Computed values

the yttrium titanium oxide YTiO3 (Pnma) was studied in r2SCAN+U, where its theoretical band gap equals 1.2 eV. In the lab, YTiO3 (perovskite, Pnma) shows a band gap of 1.0 eV (Mott insulator).
CaPo (P6_3/mmc) was studied in HSE06, where its theoretical band gap equals 2.1 eV.
Within GW (G0W0 from r2SCAN), Ba4InSb3O12 (I4_1/amd) (start: r²SCAN) is found to have a theoretical band gap of 1.8 eV.
Within HSE06, AlVTe2O8 (P2_1/c) is found to have a theoretical band gap of 4.0 eV. As measured, it has a band gap of 2.9 eV (UV-vis diffuse reflectance).
Within HSE06, the titanium oxide TiO2 (C2/m) is found to have a theoretical band gap of 4.2 eV. In experiments on TiO2 (phase not stated), the band gap is 3.03 eV (0 K, direct).
Within r2SCAN, α-MgAgSb is found to have a theoretical band gap of 0.2 eV. When it is measured, the band gap is 0.16 eV (estimate from experiment).
Within HSE06, SnGeTe2 (R3m) is found to have a theoretical band gap of 0.6 eV.
Pb2ZrTiO6 (R3m) was studied in r2SCAN, where its theoretical band gap equals 3.0 eV.